First-principles data

| Crystal | Space group | System | Functional | Remark | Result | expt. |
|---|---|---|---|---|---|---|
| TiCo3O6 | R3, rhombohedral | - | DFT (PBEsol) | - | maximum site-projected spin moment 2.314 μB | - |
| Mn2Ir5AlB2 | P4/mbm | - | DFT (PBE) | - | maximum site-projected spin moment 3.810 μB | - |
| Mo4Cr2B | Fd-3m, cubic | - | DFT (PBE) | - | maximum site-projected spin moment 0.000 μB | - |
| Sr2ZrMnO6 | P4/mmm | - | HSE06 hybrid DFT | not the ground state | maximum site-projected spin moment 2.630 μB | - |
| Cs2MnFeS4 | Imm2, orthorhombic | -1% biaxial strain in the (001) plane | DFT (PBE) | not the ground state | maximum site-projected spin moment 2.262 μB; strain energy E_s 0.774 meV/atom; half-trace of the in-plane stress tensor (compression negative) -0.345 GPa | - |
| Co3O4 | Fd-3m, cubic | - | PBE+U | not the ground state | maximum site-projected spin moment 2.974 μB | ordered moment = 3.26 μB (spinel, powder, for Co, 4.2 K, neutron diffraction) |
| Ag2VO3 | P21/c, monoclinic | - | PBE+U | - | maximum site-projected spin moment 1.060 μB | - |
| LiMnPO4 | I-4, tetragonal | - | SCAN | - | maximum site-projected spin moment 4.511 μB | LiMnPO4 (Pnma): ordered moment = 4.29 μB (for Mn) |
| LiNiPtO4 | Pmc21, orthorhombic | - | PBE+U | - | maximum site-projected spin moment 1.690 μB | - |
| YCrB3C | Pbam | - | DFT (PBE) | - | maximum site-projected spin moment 0.550 μB | - |
| CoCl2 | - | two-dimensional crystal, +0.75% uniaxial strain along a shortest lattice vector | HSE03 | - | maximum site-projected spin moment 2.651 μB | - |
| La2FeAlO6 | R-3, rhombohedral | +1% biaxial strain in the (0001) plane | DFT (PBE) | - | maximum site-projected spin moment 4.127 μB | - |
| Cs4Rb2Mn2O5 | C2/m, monoclinic | - | r2SCAN meta-GGA | - | maximum site-projected spin moment 4.250 μB | - |
| PrBiTe2Cl2 | P4mm, tetragonal | +1% uniaxial strain along [110], other dimensions held | PBE+D3(BJ) | - | maximum site-projected spin moment 1.941 μB | - |
| EuAgBi | P63/mmc, hexagonal | +3% biaxial strain in the (0001) plane | DFT (PBEsol) | - | maximum site-projected spin moment 6.597 μB; strain energy E_s 16.30 meV/atom; half-trace of the in-plane stress tensor (compression negative) 3.123 GPa | - |
| YNi2F8 | I-42m, tetragonal | - | r2SCAN meta-GGA | - | maximum site-projected spin moment 2.010 μB | - |
| K2MnC2O6 | Fdd2, orthorhombic | - | r2SCAN meta-GGA | - | maximum site-projected spin moment 4.540 μB | - |
| MnSbS2Br | C2/m, monoclinic | spins ferromagnetic | DFT (PBEsol) | - | maximum site-projected spin moment 4.313 μB | - |
| infinite-layer CaCoO2 | P4/mmm, tetragonal | - | HSEsol | - | maximum site-projected spin moment 2.232 μB | - |
| CrTiCN | R3m | -3% biaxial strain in the (0001) plane | optB88-vdW | doubtful | maximum site-projected spin moment 0.951 μB | - |
| BaMnSb2 | I4/mmm, tetragonal | - | DFT (PBEsol) | - | maximum site-projected spin moment 3.607 μB | ordered moment = 3.95 μB (for Mn, at 4 K, by neutron diffraction, on a single crystal) |
| MnI2 | P-3m1 | at 6 GPa | r2SCAN meta-GGA | not the ground state | maximum site-projected spin moment 4.318 μB | MnI2 (hexagonal, P-3m1) at ambient pressure: ordered moment = 4.6 μB (for Mn, neutron diffraction) |
| CuAgCr2Ti2S8 | Imm2, orthorhombic | - | DFT (PBEsol) | - | maximum site-projected spin moment 2.705 μB | - |
| kutnohorite CaMnC2O6 | - | - | DFT (PBEsol) | - | maximum site-projected spin moment 4.481 μB | - |